Mg2Ga7Al2 intermetallic in No. 2 was studied in DFT (r2SCAN), where its worst-axis ρ0λ equals 18.1 ×10⁻¹⁶ Ω m². the yttrium manganese ruthenium germanide Y2Mn3RuGe4 in No. 115 was studied in DFT (r2SCAN), where its electron occupation of the 4d subshell per yttrium atom equals 2.1, its EF-referenced center of mass of the occupied Y 4d partial DOS equals -2.83 eV, its electron occupation of the 3d subshell per manganese atom equals 5.6, its EF-referenced center of mass of the occupied Mn 3d partial DOS equals -3.24 eV, its electron occupation of the 4d subshell per ruthenium atom equals 7.5 and its EF-referenced center of mass of the occupied Ru 4d partial DOS equals -2.63 eV. Ni3Sn-type UPt3 was studied in DFT (r2SCAN), where its mean atomic volume equals 17.8 A^3/atom. As measured, UPt3 (P63/mmc) has a volume of 17.62 Å³/atom (diffraction). YbTi(PO4)2 in No. 12 was studied in r²SCAN+U, where its current spin polarisation P equals 100 %. the zinc chromium fluoride ZnCr2F12 in No. 2 was studied in r²SCAN+U+rVV10 shifted to the HSE06 gap, where its n(589 nm) at 31° from c equals 1.86, its refractive index for 589 nm light polarised at an angle of 10° to the a-axis equals 1.88 and its refractive index for 589 nm light polarised at an angle of 22° to the b-axis equals 1.94. AgMoO3F in No. 11 was studied in DFT (r2SCAN), where its stiffness matrix element C46 equals -1.4 GPa. Within DFT (r2SCAN), Zr4PN2 in No. 63 is found to have an Im ε_inter at ħω = 0.5 eV of 56, an Im ε_inter at ħω = 0.75 eV of 44, an Im ε_inter at ħω = 1 eV of 45, an Im ε_inter at ħω = 1.25 eV of 29, an Im ε_inter at ħω = 1.5 eV of 29 and an Im ε_inter at ħω = 2 eV of 21. Fe3Ni4Ga intermetallic in No. 139 was studied in DFT (r2SCAN), where its bulk elastic modulus equals 187 GPa. PdAgAu2 intermetallic in No. 123 was studied in DFT (r2SCAN), where its reflectivity at 450 nm equals 53 %, its reflectivity at 550 nm equals 58 %, its reflectivity at 633 nm equals 64 % and its reflectivity at 650 nm equals 65 %. the sodium americium oxide NaAmO2 in No. 141 was studied in DFT (r2SCAN), where its Am 6d projected DOS at the Fermi level (states/eV per Am atom) equals 0.036, its Am 5f projected DOS at the Fermi level (states/eV per Am atom) equals 1.26 and its O 2p projected DOS at the Fermi level (states/eV per O atom) equals 0.10. Within DFT (r2SCAN), the titanium iridium germanide Ti6IrGe2 in No. 189 is found to have a principal EFG component Vzz at the Ge site of 9.90 ×10²¹ V/m², an asymmetry parameter η of the Ge EFG tensor of 0.03, an absolute value of the nuclear quadrupole coupling constant of germanium of 46.9 MHz and a highest nuclear quadrupole resonance frequency of germanium of 7.82 MHz. the magnesium zinc chromium oxide Mg30ZnCrO32 in No. 123 was studied in r²SCAN+U, where its net magnetic moment μ equals 0.06 μB/atom. SrNi12Si6 in R-3m was studied in DFT (r2SCAN), where its L* equals 76, its a* value equals -1, its color parameter b* equals 11 and its C* equals 11. Within DFT (r2SCAN), the barium platinum silver germanide Ba2Pt3AgGe4 in No. 115 is found to have an Im ε_inter at ħω = 0.5 eV of 55, an Im ε_inter at ħω = 0.75 eV of 48, an Im ε_inter at ħω = 1 eV of 31, an Im ε_inter at ħω = 1.25 eV of 23, an Im ε_inter at ħω = 1.5 eV of 18 and an Im ε_inter at ħω = 2 eV of 12. the copper gold aluminum antimonide Cu2Au4AlSb in No. 166 was studied in DFT (r2SCAN), where its plasma frequency ωp equals 6.45 eV, its Fermi-surface rms average of vF equals 9.13 ×10⁵ m/s, its bulk resistivity × electron mean free path equals 11.3 ×10⁻¹⁶ Ω m², its lowest free-carrier plasma energy equals 6.38 eV, its maximum plasma frequency equals 6.59 eV and its ρ0λ along the best axis equals 10.7 ×10⁻¹⁶ Ω m². Within hybrid DFT (HSE06), Ca5Y3Mn3Ti5O24 in No. 1 is found to have a largest unsigned sphere-projected magnetic moment among manganese sites of 3.33 Bohr magnetons.